Ti2CN (P4/mmm, #123) (uniaxial strain ∥ [100]: +1.6%, transverse dimensions constant) was studied in GFN1-xTB (tight binding) (remark: without LO-TO splitting), where its highest zone-center phonon equals 499 cm⁻¹. Within PBEsol, NbVO4 (I4_1md, #109) ((001)-layered antiferromagnetic order) (remark: doubtful) is found to have a density of states within about 0.4 eV of the Fermi level of 0.536 states/eV per atom. YScGaN3 (P3m1) was studied in PET-MAD-S 1.6 (machine-learned potential), where its volume equals 11.7 Å³ per atom. ideal β-cristobalite GeO2 was studied in r2SCAN+D3(BJ), where its calculated smallest direct gap equals 3.468 eV. Measurements on GeO2 (rutile, P42/mnm) find a band gap of 4.68 eV (10 K, optical absorption). ordered Hf0.5Zr0.5O2 (P-4m2, #115) (biaxially strained by -0.75% in the (001) plane) was studied in HSE06@PBE, where its calculated smallest direct gap equals 6.408 eV. ordered PbSnSe1.5S0.5 (I4/mmm, #139) (at p = 0.5 GPa) was studied in r²SCAN, where its volume equals 27.5 Å³ per atom. ordered Sc0.75In0.25N (Pm-3m, #221) (biaxially strained by -1.6% in the (001) plane) was studied in PBE, where its electron effective mass equals 0.31 electron masses. cubic BaZrO3 (Pm-3m) (+0.8% biaxial strain in the (110) plane) was studied in PBE, where its volume equals 15.4 Å³ per atom. Experiment gives unstrained BaZrO3 (Pm-3m) a volume of 14.73 Å³/atom (diffraction). Within PBE, ordered Si0.5Ge0.25Sn0.25 (Pm, #6) is found to have a lowest optical phonon at the zone centre (negative if imaginary) of 41.75 cm⁻¹. Within PBEsol, ordered MnS0.5Te0.5 (Pm, #6) is found to have a formation energy of -0.26 eV per atom. Within PBEsol, ZnPdFe2 (P4/mmm, #123) (remark: not the ground state) is found to have a largest spin moment on one atom of 2.567 μB. Within r²SCAN, BaAgAs (P63/mmc) is found to have a volume of 28.0 Å³ per atom. In the lab, it shows a volume of 27.32 Å³/atom (diffraction). Within SevenNet-l3i5 (machine-learned potential), ordered CuIn0.5Al0.5Se2 (P-3m1, #164) (remark: without LO-TO splitting) is found to have a highest zone-center phonon of 325 cm⁻¹. rocksalt CsCl (Fm-3m, #225) was studied in GW (G0W0@PBE), where its calculated band gap equals 7.59 eV. Experiment gives CsCl (Pm-3m) a band gap of 8.4 eV (approximate, exciton absorption not clearly separated, optical absorption). Within PBEsol, ε-In2S3 is found to have a lattice constant a of 6.566 Å, a lattice constant c of 17.58 Å, a density of 4.946 g/cm³, a mean distance to the nearest neighbour of 2.554 Å, a shortest distance from S to its first shell of neighbours of 2.554 Å and a longest distance from S to its first shell of neighbours of 2.691 Å. In experiments on it, a = 6.561, c = 17.57 Å (diffraction). In experiments on In2S3 (β, I41/amd), the density is 4.63 g/cm³ (300 K). TiN (P6_3/mmc, #194) (ε_[11-20] = -1%, uniaxial) was studied in MEAM (force field), where its volume equals 9.6 Å³ per atom. In experiments on unstrained TiN (Fm-3m), the volume is 9.51 Å³/atom (diffraction).